[LDA] Y2Rh6Al3B in P-6m2: DOS within ~0.4 eV of EF = 0.429 states/eV per atom
[GGA-PBEsol] V4Pd4AgAu3 in C2, (001) plane strained biaxially by -1%: net spin moment = 0.0 μB per atom
[HSE06+D3(BJ)] C22H18O2 in P-1, at 3 GPa: theoretical Eg (direct) = 2.971 eV
[r²SCAN+rVV10] C22H12S4 in P-1, at 3 GPa: volume = 9 A^3/atom; vs experiment: C22H12S4 (P-1) at ambient pressure: volume = 10.92 Å³/atom (93 K, diffraction)
[OFR2] B2 NiMn in Pm-3m: net spin moment = 2.2 μB per atom
[DD-PBE0] C2H16Ga9N in P21: theoretical band-gap energy = 2.8 eV
[PET-OMAD-S (machine-learned potential)] Ca2In in P-62m, fixed Sr2In cell: compression modulus = 13 GPa
[rev-vdW-DF2] ordered InAl0.5Ga0.5Se3 in R3m: volume = 26 A^3/atom
[MS0] MgV3N in Pm-3m: volume = 13 A^3/atom
[PET-OMAD-S (machine-learned potential)] Ag2CdGeTe4 in I-42m: compression modulus = 45 GPa
[GGA-PBEsol] Li3Nb2S11 in C2/c: volume = 22 A^3/atom
[GGA-PBEsol] Heusler Ni2MnSn: volume = 13 A^3/atom; vs experiment: volume = 13.91 Å³/atom (diffraction)